DFT results

chalcopyrite CdSiAs2 by DFT-HSE06 -> theoretical least direct gap 1.44 eV; vs experiment: band gap 1.52 eV (chalcopyrite, 300 K, direct, undoped)
NaAlTe2 (Pna21) by DFT-HSE06 -> theoretical band gap 3.06 eV
Na4Fe2ZnP4 (I-42m) by DFT-r2SCAN -> largest atomic moment 3.14 μB, magnetisation 0.00 T, lead of parallel spins over the best other order -424 meV per magnetic atom
monoclinic Ba1 C2 N2 O2 (P21/m) by DFT-PBE -> density 3.15 g/cm³, energy above competing phases 88 meV/atom, cohesive energy 6.08 eV/atom
Cs3F (Pm-3m) by r²SCAN+rVV10 -> density 3.11 g/cm³, energy above competing phases 102 meV/atom, cohesive energy 2.16 eV/atom, states at Fermi level 0.41 per eV per atom
MnCuGe (P4/nmm) by DFT-r2SCAN -> largest atomic moment 3.73 μB, magnetisation 0.00 T, size of the spin polarisation at Fermi level 0.0 %, lead of parallel spins over the best other order -40.2 meV per magnetic atom
orthorhombic Rb1 Se4 Sn1 Tl1 (I222) by DFT-r2SCAN -> magnetic moment 0.00 μB per atom
orthorhombic C4 Lu3 Ni1 (Immm) by DFT-r2SCAN -> density 10.58 g/cm³, energy above competing phases 86 meV/atom, cohesive energy 6.43 eV/atom, states at Fermi level 0.23 per eV per atom
orthorhombic Cl1 Co1 I1 (I212121) by a study of an altermagnet's splitting in HSE06 (with r²SCAN+U+rVV10's k-mesh correction) -> mean altermagnetic splitting in HSE06 0.077 eV
triclinic Mn3 Ni2 O8 (P-1) by r²SCAN+U -> volume 9.7 Å³ per atom
triclinic LiH2PO4·H2O (P1) by r²SCAN+D4 -> formation energy -1.69 eV per atom
FeInO2(OH)2 (Cc) by DFT-r2SCAN -> formation energy -1.48 eV per atom
orthorhombic Fe1 K1 O6 Ti2 (Immm) by DFT-r2SCAN -> largest atomic moment 3.77 μB, magnetisation 0.00 T, lead of parallel spins over the best other order -110 meV per magnetic atom
Na4BaO3 (P3m1) by DFT-r2SCAN -> volume 16.9 Å³ per atom
hexagonal Cu1 Er1 Si1 (P63/mmc) by DFT-r2SCAN (remark: 4f moments left out) -> magnetic moment 0.00 μB per atom
orthorhombic Cu1 La2 S5 Sb1 (Ima2) by r²SCAN+rVV10 -> volume 21.3 Å³ per atom
hexagonal Ba2 Bi2 Mn2 O1 (P63/mmc) by DFT-r2SCAN -> theoretical band gap 0.75 eV
monoclinic Cs1 Cu3 S4 Ti1 (P21/m) by r²SCAN+rVV10 -> magnetic moment 0.00 μB per atom
rock-salt NiO by r²SCAN+U -> shear modulus 108 GPa, Young's modulus 277 GPa; vs experiment: shear modulus 90.77 GPa (single crystal, 298 K), Young's modulus 231.9 GPa (single crystal, 298 K)
monoclinic Fr1 Lu2 Se4 Tl1 (P2/m), element: Tl by PBEsol, harmonic -> lowest optical phonon at Γ (negative if imaginary) by PBEsol -26 cm⁻¹, highest phonon at Γ without the LO shift by PBEsol 174 cm⁻¹, lowest phonon among the waves that double the cell (negative if imaginary) by PBEsol -30 cm⁻¹, most imaginary phonon (negative, or 0 if there is none) by PBEsol -30 cm⁻¹, top of the phonon spectrum by PBEsol 194 cm⁻¹
calcite CaCO3 by an optimally tuned hybrid -> theoretical band gap 9.28 eV
Li4Co7O14 (C2/m) by r²SCAN+U -> theoretical least direct gap 1.33 eV
Na7Fe6O13 (R-3) by r²SCAN+U (remark: the magnetic order is undecided) -> largest atomic moment 3.89 μB, magnetisation 0.04 T, lead of parallel spins over the best other order -32 meV per magnetic atom
monoclinic Cl2 F2 Rb1 Sb1 (P2/c) by DFT-HSE06 -> theoretical least direct gap 4.59 eV
tetragonal Al1 Cs2 Lu1 O4 (I-4) by DFT-r2SCAN -> formation energy -2.80 eV per atom
AgP2 (P21/c) by HSEsol -> formation energy -0.07 eV per atom; vs experiment: formation enthalpy -11 kcal/mol (298 K)
CoAsO4 (Cmcm) by r²SCAN+U -> theoretical least direct gap 1.77 eV
Rb2MoSe4 (Pnma) by r²SCAN+rVV10 -> formation energy -0.98 eV per atom
tetragonal K1 P2 Ru2 (I4/mmm) by r²SCAN+rVV10 -> volume 19.7 Å³ per atom
monoclinic Ag1 Al2 Na1 S4 (Pc) by r²SCAN+rVV10 -> theoretical band gap 2.97 eV
tetragonal B2 O6 S1 (I-42d) by PBE0 -> theoretical band gap 9.41 eV
monoclinic O6 Re1 Sr2 Zr1 (P21/c) by DFT-r2SCAN -> formation energy -2.95 eV per atom